Within DFT-PBEsol, Pb2TiMnO6 (P4/mmm) is found to have a calculated band gap Eg of 0.0 eV.
Within DFT (LDA), trigonal Ga3InSe4 (No. 156) is found to have a me* of 0.08 m_e.
rock-salt InP was studied in rSCAN, where its bulk modulus K equals 85 GPa. As measured, it has a bulk modulus of 130 GPa (NaCl, high-pressure phase, extrapolated to zero pressure, ADXD).
orthorhombic Ge2N2O (No. 36) was studied in HSEsol, where its calculated band gap Eg equals 3.9 eV.
rhombohedral Mg6P3As (No. 166) was studied in DFT-PBEsol, where its wavenumber of the lowest-lying optical phonon at the Brillouin zone centre (negative if imaginary) equals -50.93 1/cm.
Within PET-OMat-S (machine-learned potential), a nanosheet of ReSTe is found to have a ΔEf of 0.0 eV per atom.
Within DFT-PBEsol, trigonal Ni2EuKAs2 (No. 164) is found to have a volumetric mass density of 5.975 g/cm³, an average nearest-neighbour interatomic distance of 2.622 angstrom, a cell parameter a of 3.986 angstrom, a cell parameter along the c axis of 9.259 angstrom and an average distance from the Ni site to its 3 nearest neighbors of 2.301 angstrom.
HfSiO4 (Cmmm) was studied in DFT-PBEsol, where its low-frequency dielectric constant equals 22. Experimentally, HfSiO4 (amorphous) has a static permittivity of 11.
Within BLYP, tetragonal Pt5SbPb (No. 123) is found to have a N(E) within ~0.2 eV of EF of 0.684 states/eV per atom.
tetragonal SnTiPb2O6 (No. 123) was studied in DFT-PBEsol (remark: doubtful), where its me* equals 0.71 m_e.
HfSSe (P3m1) (+1% biaxial strain in the (0001) plane) was studied in HSE06@PBE, where its calculated band gap Eg equals 1.5 eV.
Within DFT-PBE, WIrO4 (Pmmm) (+0.5% uniaxial strain along [100]) is found to have a cell parameter a of 3.041 angstrom, a b of 6.675 angstrom, a cell parameter along the c axis of 6.709 angstrom, a volumetric mass density of 10.73 g/cm³, an average nearest-neighbour interatomic distance of 1.987 angstrom and a shortest W–X distance (X in the first shell) of 1.949 angstrom.
Within DFT-r2SCAN, orthorhombic TiRuHf2O8 (No. 21) (remark: doubtful: it includes the strain energy of another functional's geometry) is found to have a ΔEf of -2.9 eV per atom.
Within MACE-MPA-0 (machine-learned potential), rhombohedral Cr2NF (No. 166) (remark: without LO-TO splitting) is found to have a highest Γ-point phonon frequency of 311 1/cm.
tetragonal TiNbBa2O6 (No. 123) was studied in SCAN, where its N(E) within ~0.2 eV of EF equals 0.204 states/eV per atom.
Within HSE06@PBE, a sheet of Sn2S3Se is found to have a calculated lowest direct band-gap energy E_dir of 1.941 eV.
Within DFT-PBEsol, In2Al5 (C2/m) is found to have a N(E) within ~0.2 eV of EF of 0.403 states/eV per atom.
A sheet of GeSSe (+1.5% biaxial strain in its plane) was studied in PW91, where its calculated band gap Eg equals 0.2 eV.
Within DFT-PBE, cubic Al3Fe2Si (No. 227) is found to have a largest single-site spin moment (m_max) of 0.000 μ_B.
Within LDA+U, TeSnO4 (Cmmm) is found to have a me* of 0.44 m_e.
zinc-blende CdS (No. 216) (uniaxial [001] strain of +2%) was studied in PBE+D3(BJ), where its cell volume per atom equals 25 Å^3/atom. Experiment gives unstrained CdS (F-43m) a volume of 24.81 Å³/atom (diffraction).
Within DFT-PBE, tetragonal Ag2HfSrSb4 (No. 99) (at a pressure of 2 GPa) is found to have a cell parameter a of 4.296 angstrom, a cell parameter along the c axis of 10.62 angstrom, a volumetric mass density of 8.213 g/cm³, an average nearest-neighbour interatomic distance of 2.975 angstrom and an average distance from the Ag site to its 4 nearest neighbors of 2.858 angstrom.
A nanosheet of Al2SeS (biaxial in-plane strain ε = +3%) was studied in DFT (LDA), where its valence band maximum below the vacuum level equals 5.9 eV.
orthorhombic BN (No. 42) (uniaxially strained by +2.4% along [100], zero transverse strain) was studied in r²SCAN+rVV10, where its reciprocal of the direction-averaged inverse hole effective mass equals 0.940 m_e, its E(ε) − E(0) equals 13.81 meV atom⁻¹ and its stress along the uniaxial loading direction (positive for tension) equals 20.78 GPa.
SnSiO4 (P2) was studied in RPBE, where its calculated band gap Eg equals 2.9 eV.
CoCu2 (I4/mmm) was studied in PET-OMat-S (machine-learned potential) (remark: without LO-TO splitting), where its highest Γ-point phonon frequency equals 241 1/cm.
Within WC, tetragonal K2HF (No. 123) (ε_biax = +2% in the (110) plane) is found to have a reciprocal of the direction-averaged inverse hole effective mass of 1.220 m_e.
Within r²SCAN+D3(BJ), orthorhombic BiSnCu3Ag3 (No. 25) is found to have a N(E) within ~0.2 eV of EF of 0.230 states/eV per atom.
AuCuIn2Sn4 (P-3m1) (-2.4% biaxial strain in the (10-10) plane) was studied in DFT-r2SCAN, where its N(E) within ~0.2 eV of EF equals 0.341 states/eV per atom, its E(ε) − E(0) equals 5.489 meV atom⁻¹ and its mean in-plane stress σ∥ (positive = tensile) equals -1.524 GPa.
tetragonal Al2InPAs2 (No. 119) (at a pressure of 0.5 GPa) was studied in DFT-PBE, where its me* equals 0.11 m_e.
NbW2MoSe8 (Pmm2) (-3.6% uniaxial strain along [001]) was studied in GFN1-xTB (tight binding), where its E(ε) − E(0) equals 11.33 meV atom⁻¹ and its stress along the uniaxial loading direction (positive for tension) equals -5.456 GPa.
Within DFT-PBEsol, SnPbZrNbO6 (P4mm) (at 5 GPa) is found to have a cell volume per atom of 13 Å^3/atom.